mercury chromite (I4$_{1}$/amd) by HSE06 => calculated largest gap near E$_{F}$ 2.871 eV, calculated electronic gap between occupied and empty levels 2.871 eV, max. atomic spin moment m$_{s}$ 2.877 μB [experiment: HgCr2O4 (Fd-3m): ordered moment = 1.74 μB (for Cr, assuming a single magnetic phase, at a low temperature, by neutron diffraction, on a polycrystal)]
CsMnTe$_{2}$ (P-1), neutral interstitial Li atom, 32-atom cell by HSE06 => calculated largest gap near E$_{F}$ 0.812 eV, calculated electronic gap between occupied and empty levels 0.000 eV
MgZnSiO$_{4}$ (C2/m) by HSE06 => calculated largest gap near E$_{F}$ 5.208 eV, calculated electronic gap between occupied and empty levels 5.208 eV
alpha-GeTe (R3m), Be substituting for Ge, 1 in 16 by HSE06 => calculated largest gap near E$_{F}$ 0.818 eV, calculated electronic gap between occupied and empty levels 0.818 eV [experiment: undoped GeTe (R3m): optical gap = 0.8 eV (crystalline, approximate absorption edge, probably Burstein-shifted above the true gap)]
Cd$_{2}$Hg$_{2}$Se$_{3}$Te (P1), neutral Se vacancy (site 3 of 3), 32-atom cell by LAK => calculated largest gap near E$_{F}$ 1.040 eV, calculated electronic gap between occupied and empty levels 1.040 eV
InAl$_{4}$PSb$_{4}$ (I-4), Bi incorporated on the Sb sublattice, 1 in 12 by DD-RSH-CAM => calculated largest gap near E$_{F}$ 1.736 eV, calculated electronic gap between occupied and empty levels 1.736 eV
CuCd$_{2}$GaTe$_{4}$ (I-42m), neutral Ga-on-Cu antisite, 32-atom cell by r2SCAN => calculated largest gap near E$_{F}$ 0.344 eV, calculated electronic gap between occupied and empty levels 0.000 eV
trithorium tetranitride (R-3m), Y incorporated on the Th sublattice (4-fold site), 1 in 21 by HSE06 => calculated largest gap near E$_{F}$ 2.363 eV, calculated electronic gap between occupied and empty levels 0.000 eV [experiment: undoped Th3N4 (R-3m): band gap = 1.7 eV]
NiC2O4 (P21/c) by PBEsol (remark: not the ground state) => calculated largest gap near E$_{F}$ 0.408 eV, calculated electronic gap between occupied and empty levels 0.408 eV
Si$_{4}$C$_{3}$Ge (Pmc2$_{1}$), neutral Ge vacancy, 32-atom cell by HSE06 => calculated largest gap near E$_{F}$ 0.824 eV, calculated electronic gap between occupied and empty levels 0.000 eV
LiAlSi (F-43m), Ge substituting for Si, 1 in 16 by HSE06 => calculated largest gap near E$_{F}$ 0.435 eV, calculated electronic gap between occupied and empty levels 0.435 eV
Na3PoF (Pm-3m), neutral F vacancy, 40-atom cell by r2SCAN (remark: doubtful: the moment doesn't fit the electron count, so bands are partly filled on this k-mesh) => calculated largest gap near E$_{F}$ 0.921 eV, calculated electronic gap between occupied and empty levels 0.000 eV
CdSnCl$_{6}$ (R-3), neutral Sn self-interstitial, 32-atom cell by r2SCAN => calculated largest gap near E$_{F}$ 1.237 eV, calculated electronic gap between occupied and empty levels 1.237 eV
Al$_{7}$P$_{4}$As$_{3}$ (P1), neutral P vacancy (site 2 of 2), 28-atom cell by HSE06 => calculated largest gap near E$_{F}$ 0.761 eV, calculated electronic gap between occupied and empty levels 0.430 eV, total spin moment per cell 1 μB, max. atomic spin moment m$_{s}$ 0.050 μB
In$_{4}$AlP$_{2}$As$_{3}$ (Cm), Hg incorporated on the In sublattice (site 2 of 4), 1 in 12 by HSEsol (remark: doubtful) => calculated largest gap near E$_{F}$ 0.504 eV
Tl$_{2}$BiAsTe$_{4}$ (P2/m), Sn incorporated on the As sublattice, 1 in 4 by r2SCAN => calculated largest gap near E$_{F}$ 0.346 eV, calculated electronic gap between occupied and empty levels 0.000 eV
Ga$_{2}$Al$_{3}$N$_{5}$ (R3m), Ge incorporated on the Al sublattice (site 1 of 3), 1 in 21 by PBEsol (remark: doubtful: the cell isn't fully relaxed) => calculated largest gap near E$_{F}$ 2.693 eV, calculated electronic gap between occupied and empty levels 0.000 eV [experiment: Ga2Al3N5 (alloy, P63mc): band gap = 5.0 eV (film, 10 K, band-edge photoluminescence peak)]
SrH2S2 (P-3m1), neutral S vacancy, 45-atom cell by HSE06+D3(BJ) => calculated largest gap near E$_{F}$ 4.607 eV, calculated electronic gap between occupied and empty levels 4.607 eV
CuHg$_{2}$InS$_{4}$ (Pmn2$_{1}$), Si incorporated on the In sublattice, 1 in 4 by HSE06 => calculated largest gap near E$_{F}$ 0.768 eV, calculated electronic gap between occupied and empty levels 0.000 eV
barium orthothiosilicate (Ama2) by HSE06 => calculated largest gap near E$_{F}$ 4.107 eV, calculated electronic gap between occupied and empty levels 4.107 eV
GaAl$_{3}$N$_{4}$ (Cc), Zn incorporated on the Ga sublattice, 1 in 4 by HSE06 => calculated largest gap near E$_{F}$ 3.196 eV, calculated electronic gap between occupied and empty levels 0.000 eV, total spin moment per cell 1 μB, max. atomic spin moment m$_{s}$ 0.360 μB [experiment: Al0.75Ga0.25N (alloy, wurtzite, P63mc): band gap = 5.25 eV (film, 300 K, deep-UV photoluminescence)]
ScAlN$_{2}$ (Cm), neutral Sc vacancy (site 3 of 3), 36-atom cell by PBEsol => calculated largest gap near E$_{F}$ 0.639 eV, calculated electronic gap between occupied and empty levels 0.000 eV
3R-copper indium oxide, Fe incorporated on the In sublattice, 1 in 7 by r2SCAN => calculated largest gap near E$_{F}$ 0.726 eV, calculated electronic gap between occupied and empty levels 0.726 eV
In$_{3}$AlP$_{3}$Sb (Pm) by HSE06 => calculated largest gap near E$_{F}$ 0.563 eV, calculated electronic gap between occupied and empty levels 0.563 eV